First-principles data

Q: What does non-SCC DFTB+LJ (tight binding) give for a 2D slab of BN (biaxial strain ε_∥ = -0.75%)?
A: The strain energy is 3.774 meV/atom and the mean normal membrane stress (tension positive) is -2.994 N/m.

Task: estimate the DFT (r2SCAN) result for Ge₂Sn₃SiN₈ (Pm) (under biaxial strain of +1.5% in the (100) plane, other dimensions fixed).
Answer: calculated minimum direct energy gap 1.253 eV

Task: estimate the GLLB-SC result for InGaO3 (R3c) (+1.5% biaxial strain in the (11-20) plane) (remark: doubtful).
Answer: reciprocal of the direction-averaged inverse hole effective mass 1.676 m₀

Q: What does rev-vdW-DF2 give for PbSnCTe (R3m) (+3% axial strain in the [112̄0] direction) (remark: doubtful)?
A: The strain energy is 3.605 meV/atom.

Q: What does DFT (PBEsol) give for Mg₄SnSiO₈ (F4̄3m) (-2.4% (001) biaxial strain)?
A: The strain energy is 10.37 meV/atom and the average in-plane stress (tensile positive) is -6.668 GPa.

Q: What does DFT (PBE) give for ScTaC₂ (P6₃/mmc) (+0.5% (112̄0) biaxial strain)?
A: The DOS near E_F (about ±0.2 eV) is 0.157 states/eV per atom, the strain energy is 0.815 meV/atom and the average in-plane stress (tensile positive) is 2.322 GPa.

Q: What does hybrid DFT (HSE06) give for La4PdNiO8 (C2/m) (at 4.5 GPa) (remark: not the ground state)?
A: The largest atomic spin magnetic moment is 1.646 Bohr magnetons.

Task: estimate the HSE06@PBE result for SnGeSi₂O₈ (P1) (-1.5% (001) biaxial strain).
Answer: calculated minimum direct energy gap 5.064 eV

Q: What does optB88-vdW give for Ti2Pt2GeSi (R3m) (+1% biaxial strain in the (11-20) plane) (remark: doubtful)?
A: The electron band mass is 0.53 m₀.

Q: What does PET-MAD-S 1.6 (machine-learned potential) give for Hf₂S₃Se (Cm) (remark: doubtful: it includes the strain energy of another functional's geometry)?
A: The ΔE_f is -1.51 eV per atom.

Task: estimate the DFT-LDA result for MgAgAs-type ErNiSb (-2.25% (001) biaxial strain) (remark: doubtful).
Answer: DOS near E_F (about ±0.2 eV) 3.903 states/eV per atom

Task: estimate the PET-OMat-S (machine-learned potential) result for CsLaFeTaO6 (F-43m).
Answer: lowest q = 0 optical phonon frequency ν_opt (minus sign if imaginary) -180.5 cm^-1

Q: What does MACE-MPA-0 (machine-learned potential) give for LiBiHf₂O₆ (P4/mmm)?
A: The average volume per atom is 13.8 Å^3/atom.

Q: What does MS2 give for W₂Ta₂Ge₃Si₅ (Pm)?
A: The calculated bandgap energy is 0.00 eV.

Task: estimate the DFT (PBEsol) result for Bi₂O₂Se (I4/mmm) (-0.8% (110) biaxial strain).
Answer: a-axis lattice constant 3.871 angstrom, c 12.05 angstrom, volumetric mass density 9.726 g/cm3, ⟨d_NN⟩ 2.497 angstrom, shortest Se–X distance (X in the first shell) 3.233 angstrom and longest Se bond length in the first coordination shell 3.871 angstrom
Experiment gives unstrained Bi2O2Se (body-centred tetragonal layered, I4/mmm) a = 3.89 Å (X-ray diffraction).

Q: What does PET-OMAD-S+D3(BJ) (machine-learned potential) give for chalcopyrite CuGaSe₂?
A: The average volume per atom is 20.8 Å^3/atom.
Measurements on CuGaSe2 (I-42d) find a volume of 21.76 Å³/atom (293 K, diffraction).

Task: estimate the PBEsol+U result for SrEu (Cmmm).
Answer: average volume per atom 47.8 Å^3/atom

Q: What does DFT (PBE) give for Ag₃CuI₄ (R3̄m)?
A: The ΔE_f is -0.20 eV per atom.

Q: What does BLYP give for Ni₄GePt (P6̄m2)?
A: The DOS near E_F (about ±0.2 eV) is 1.257 states/eV per atom.

Q: What does PBE+D3(BJ) give for GaBNP (P6̄m2) (remark: without LO-TO splitting)?
A: The highest optical phonon frequency at Γ is 971 cm^-1.

Task: estimate the MACE-MPA-0 (machine-learned potential) result for MgCdSe₂ (I4̄2d).
Answer: elastic constant C44 22.52 GPa

Task: estimate the optB88-vdW result for BaAuInAs₂ (P3m1) (+3% axial strain in the [0001] direction).
Answer: strain energy 4.674 meV/atom and longitudinal stress in uniaxial tension (+) or compression (−) 1.715 GPa

Task: estimate the DFT (PBE) result for GaInN₂ (P4/mmm).
Answer: bulk modulus 173 GPa

Q: What does LAK give for Ca3Ti2SnO9 (Pm) (on the lattice of Pb3Ti2SnO9) (remark: doubtful)?
A: The reciprocal of the direction-averaged inverse hole effective mass is 1.732 m₀.